First-principles data

Task: estimate the optB88-vdW result for ScYAlN₃ [No. 156].
Answer: B_0 191 GPa

Q: What does DFT-PBEsol give for Mg₅ZnSe₆ [No. 123]?
A: The B_0 is 67 GPa.

Q: What does PET-OMat-S (machine-learned potential) give for HfNbCSi [No. 160]?
A: The B_0 is 167 GPa.

As measured, Au (Fm-3m) has a bulk modulus of 171.7 GPa (298 K, adiabatic, from single-crystal constants).
Q: What does DFT-PBE give for fcc gold?
A: The B_0 is 141 GPa.

Q: What does DFT (r2SCAN) give for MoRh₃ [No. 221]?
A: The B_0 is 294 GPa.

Task: estimate the PBEsol+U result for TiSiO₄ (titanium orthosilicate) [No. 65].
Answer: B_0 257 GPa

When TaC (Fm-3m) is measured, the bulk modulus is 283 GPa (rock salt, single crystal, from measured single-crystal elastic constants).
Q: What does DFT (r2SCAN) give for cubic tantalum(IV) carbide?
A: The B_0 is 340 GPa.

Q: What does PET-OMAD-S (machine-learned potential) give for Al₂Pb [No. 139] (remark: doubtful: it relaxed to a cell whose proportions differ from the given one's by over 8%)?
A: The B_0 is 55 GPa.

Experiment gives GaSb (zincblende, F-43m) a bulk modulus of 56.3 GPa.
Task: estimate the DFT-PBE result for wurtzite gallium(III) antimonide.
Answer: B_0 45 GPa

Q: What does DFT-PBE give for LaOH [No. 70]?
A: The B_0 is 83 GPa.

Q: What does MACE-MPA-0 (machine-learned potential) give for ordered Ge₀.₅Si₀.₅O₂ [No. 216]?
A: The B_0 is 128 GPa.

Q: What does PET-MAD-S 1.6 (machine-learned potential) give for CdCu₃S₃Se [No. 38]?
A: The B_0 is 74 GPa.

Task: estimate the PET-MAD-S 1.6 (machine-learned potential) result for FeSi-type RuSi [P213].
Answer: B_0 164 GPa

Q: What does MACE-MPA-0 (machine-learned potential) give for ordered InP₀.₇₅As₀.₂₅ [No. 166]?
A: The B_0 is 75 GPa.

Task: estimate the WC result for pyrite-type ZnSe2 [Pa-3].
Answer: B_0 77 GPa

Experimentally, AgMg (Pm-3m) has a bulk modulus of 67.6 GPa (beta', single crystal, 150 K, from single-crystal elastic constants).
Task: estimate the DFT-PBEsol result for beta′-AgMg.
Answer: B_0 75 GPa

Task: estimate the SevenNet-0 (machine-learned potential) result for LaYTi₂Se₆ [No. 225].
Answer: B_0 48 GPa

When MnN (I4/mmm) is measured, the bulk modulus is 173 GPa (powder, X-ray diffraction in a diamond anvil cell).
Q: What does DFT-PBEsol give for MnN (manganese mononitride) [No. 225] (remark: not the ground state; doubtful)?
A: The B_0 is 252 GPa.

Q: What does DFT (LDA) give for Ca₂TiRuO₆ [No. 123]?
A: The B_0 is 215 GPa.

Q: What does PET-OMat-S (machine-learned potential) give for MoCoNiSi6 [Imm2]?
A: The B_0 is 150 GPa.

As measured, Ni (Fm-3m) has a bulk modulus of 186 GPa.
Q: What does EAM (force field) give for fcc nickel?
A: The B_0 is 180 GPa.

Q: What does PET-OMAD-S (machine-learned potential) give for Zn6Se5Te [R3]?
A: The B_0 is 59 GPa.

Q: What does SevenNet-l3i5 (machine-learned potential) give for Ag₃Bi₂SbSe₆ [No. 164]?
A: The B_0 is 56 GPa.

Task: estimate the PET-OMat-S (machine-learned potential) result for ordered CoW₀.₅Mo₀.₅O₄ [No. 3].
Answer: B_0 142 GPa